GaInN₂ (R3̄m, rhombohedral), at 4 GPa
functional: GGA-PBEsol
remark: without LO-TO splitting
highest phonon wavenumber at q = 0 (without LO–TO splitting): 579 1/cm

CuPt-ordered AlGaAs₂, -1.5% uniaxial strain along [0001]
functional: GFN1-xTB (tight binding)
remark: without LO-TO splitting
highest phonon wavenumber at q = 0 (without LO–TO splitting): 331 1/cm

GeSiO4 (Cmmm), +1.12% shear strain between [001] and [100]
functional: rigid-ion Morse (force field)
remark: without LO-TO splitting
highest phonon wavenumber at q = 0 (without LO–TO splitting): 1003 1/cm

zirconium silicon sulfide (P4/nmm, tetragonal), -0.8% uniaxial strain along [100]
functional: GGA-PBE
remark: without LO-TO splitting
highest phonon wavenumber at q = 0 (without LO–TO splitting): 350 1/cm
experiment: unstrained ZrSiS (tetragonal PbFCl-type, P4/nmm): highest zone-centre phonon 347 cm⁻¹ (single crystal, 300 K, Raman spectroscopy)

In₂SSe₂ (P3m1, trigonal)
functional: PBE+D3(BJ)
remark: without LO-TO splitting
highest phonon wavenumber at q = 0 (without LO–TO splitting): 261 1/cm

Ga₅InAs₃Sb₃ (P3m1, trigonal)
functional: PET-OMat-S+D3(BJ) (machine-learned potential)
remark: without LO-TO splitting
highest phonon wavenumber at q = 0 (without LO–TO splitting): 254 1/cm

2H-SiGe
functional: revPBE
remark: without LO-TO splitting
highest phonon wavenumber at q = 0 (without LO–TO splitting): 398 1/cm
experiment: Si0.5Ge0.5 (diamond-type random alloy, Fd-3m): highest zone-centre phonon 490 cm⁻¹ (film, 300 K, Raman scattering)

CdMg₃ (Pm3̄m, cubic), +1.6% uniaxial strain along [001]
functional: GGA-PBEsol
remark: without LO-TO splitting
highest phonon wavenumber at q = 0 (without LO–TO splitting): 253 1/cm

Ta₂Ti₂Si₃Ge (Pmm2, orthorhombic)
functional: MACE-MPA-0 (machine-learned potential)
remark: without LO-TO splitting
highest phonon wavenumber at q = 0 (without LO–TO splitting): 352 1/cm

fct PtCo
functional: SevenNet-l3i5 (machine-learned potential)
remark: without LO-TO splitting
highest phonon wavenumber at q = 0 (without LO–TO splitting): 223 1/cm

HgZnSe2 (R3m), +1% biaxial strain in the (0001) plane
functional: GGA-PBEsol
remark: without LO-TO splitting
highest phonon wavenumber at q = 0 (without LO–TO splitting): 209 1/cm

InYAl2N4 (P-42m)
functional: SevenNet-0 (machine-learned potential)
remark: without LO-TO splitting
highest phonon wavenumber at q = 0 (without LO–TO splitting): 623 1/cm

HgCdBr₄ (P4̄m2, tetragonal), +0.75% biaxial strain in the (001) plane
functional: PBE+D3(BJ)
remark: without LO-TO splitting
highest phonon wavenumber at q = 0 (without LO–TO splitting): 186 1/cm

aluminum(III) oxide (R3m, rhombohedral), +1.6% uniaxial strain along [0001]
functional: GGA-PBE
remark: without LO-TO splitting
highest phonon wavenumber at q = 0 (without LO–TO splitting): 833 1/cm
experiment: unstrained Al2O3 (corundum, R-3c): highest zone-centre phonon 751 cm⁻¹ (ceramic, Raman backscattering)

SrKH₃ (Pm3̄m, cubic)
functional: PET-OMat-S (machine-learned potential)
remark: without LO-TO splitting
highest phonon wavenumber at q = 0 (without LO–TO splitting): 1244 1/cm

V₂Au₄O₇ (P3̄m1, trigonal)
functional: GGA-PBE
remark: without LO-TO splitting
highest phonon wavenumber at q = 0 (without LO–TO splitting): 881 1/cm

Ti₂ZrHfN₄ (Pmmm, orthorhombic), +1.6% biaxial strain in the (010) plane
functional: MACE-MPA-0 (machine-learned potential)
remark: without LO-TO splitting
highest phonon wavenumber at q = 0 (without LO–TO splitting): 533 1/cm

ZnCdMg₆S₈ (Cmmm, orthorhombic)
functional: MACE-MPA-0 (machine-learned potential)
remark: without LO-TO splitting
highest phonon wavenumber at q = 0 (without LO–TO splitting): 333 1/cm

Ti₂PbCaO₆ (Pmm2, orthorhombic)
functional: GGA-PBE
remark: without LO-TO splitting
highest phonon wavenumber at q = 0 (without LO–TO splitting): 757 1/cm

InSc₂N₃ (P4/mmm, tetragonal), +4.5% uniaxial strain along [001], other dimensions held
functional: r2SCAN meta-GGA
remark: without LO-TO splitting
highest phonon wavenumber at q = 0 (without LO–TO splitting): 572 1/cm

NbBiBa₂O₆ (P4/mmm, tetragonal)
functional: MACE-MPA-0 (machine-learned potential)
remark: without LO-TO splitting
highest phonon wavenumber at q = 0 (without LO–TO splitting): 672 1/cm

cubic strontium titanium trioxide (Pm3̄m, cubic), -1% uniaxial strain along [001]
functional: rigid-ion Morse (force field)
remark: without LO-TO splitting
highest phonon wavenumber at q = 0 (without LO–TO splitting): 703 1/cm
experiment: unstrained SrTiO3 (cubic perovskite, Pm-3m): highest zone-centre phonon 544 cm⁻¹ (single crystal, 300 K, infrared ellipsometry)

In₄P₂AsSb (P4̄m2, tetragonal), at 6 GPa
functional: GFN1-xTB (tight binding)
remark: without LO-TO splitting
highest phonon wavenumber at q = 0 (without LO–TO splitting): 383 1/cm

MgPbSSe (R3m), -0.8% biaxial strain in the (11-20) plane
functional: GGA-PBE
remark: without LO-TO splitting
highest phonon wavenumber at q = 0 (without LO–TO splitting): 226 1/cm